Compound  Symmetry  Functional  Remark  Result  experimental value
Tm$_{2}$MoO$_{6}$  C2/c, No. 15  r²SCAN  4f levels left out  computed least direct gap 2.23 eV  -
C5H5NCl2  P21/m  HSE06  -  computed least direct gap 3.99 eV; computed band gap with spin-orbit coupling 3.98 eV  -
C17H19Co  P21  HSE06  -  computed least direct gap 3.51 eV; computed band gap with spin-orbit coupling 3.48 eV  -
Na3Mn2PuO6  C2/m  HSE06  -  computed least direct gap 1.95 eV  -
Ba$_{2}$LaUO$_{6}$  R$\bar{3}$, No. 148  HSE06  -  computed least direct gap 3.95 eV  -
PbMnO$_{3}$  C2/c, No. 15  HSE06  -  computed least direct gap 2.20 eV; computed band gap with spin-orbit coupling 2.17 eV  -
Fr$_{4}$OsO$_{4}$  I4/m, No. 87  HSE06  -  computed least direct gap 2.17 eV  -
rhombohedral Li3 Sc3 Se8 U1  R-3m  HSE06  -  computed least direct gap 1.83 eV  -
InIrSe$_{3}$  C2/m, No. 12  HSE06  -  computed least direct gap 1.57 eV; computed band gap with spin-orbit coupling 1.05 eV; computed least direct gap with spin-orbit coupling 1.48 eV  -
ScVF6  Fm-3m  HSE06  -  computed least direct gap 3.73 eV  -
C$_{11}$H$_{19}$NO  P$\bar{1}$, No. 2  r²SCAN+rVV10  -  computed least direct gap 3.29 eV  -
YBiO$_{3}$  R$\bar{3}$, No. 148  HSE06  -  computed least direct gap 3.88 eV; computed band gap with spin-orbit coupling 3.64 eV; computed least direct gap with spin-orbit coupling 3.65 eV  YBiO3 (defective fluorite-type cubic, Fm-3m): smallest direct gap = 3.6 eV (film, spectroscopic ellipsometry and optical transmission)
BaWN$_{3}$  C2/m, No. 12  r²SCAN  -  computed least direct gap 1.47 eV; computed band gap with spin-orbit coupling 1.39 eV  -
KGaCl$_{4}$  Pnna, No. 52  r²SCAN+rVV10  -  computed least direct gap 5.03 eV  -
LiNpBe$_{2}$H$_{8}$  P$\bar{3}$m1, No. 164  HSE06  -  computed least direct gap 2.53 eV  -
RbVBr$_{3}$  P6$_{3}$cm, No. 185  HSE06  -  computed least direct gap 4.16 eV  -
alpha-EuB$_{3}$O$_{6}$  -  r²SCAN  -  computed least direct gap 0.05 eV  -
Mg$_{2}$Mn$_{3}$O$_{7}$  P$\bar{1}$, No. 2  r²SCAN+U  -  computed least direct gap 1.15 eV  -
alpha-CsHF2  I4/mcm  HSE06  -  computed least direct gap 8.62 eV; computed band gap with spin-orbit coupling 8.59 eV  -
CaPtTeO$_{6}$  P312, No. 149  r²SCAN  -  computed least direct gap 2.90 eV; computed band gap with spin-orbit coupling 2.67 eV  -
Ba2Mg12Si7  P-6  HSE06  -  computed least direct gap 0.22 eV; computed band gap with spin-orbit coupling 0.18 eV; computed least direct gap with spin-orbit coupling 0.22 eV  -
NaCoMnSe$_{3}$  P2$_{1}$/m, No. 11  HSE06  -  computed least direct gap 1.09 eV  -
Ca(AsF$_{6}$)(BF$_{4}$)  Pnma, No. 62  HSE06  -  computed least direct gap 7.94 eV; computed band gap with spin-orbit coupling 7.94 eV  -
orthorhombic CaHfO$_{3}$  -  HSE06  -  computed least direct gap 6.15 eV; computed band gap with spin-orbit coupling 6.09 eV; computed least direct gap with spin-orbit coupling 6.09 eV  -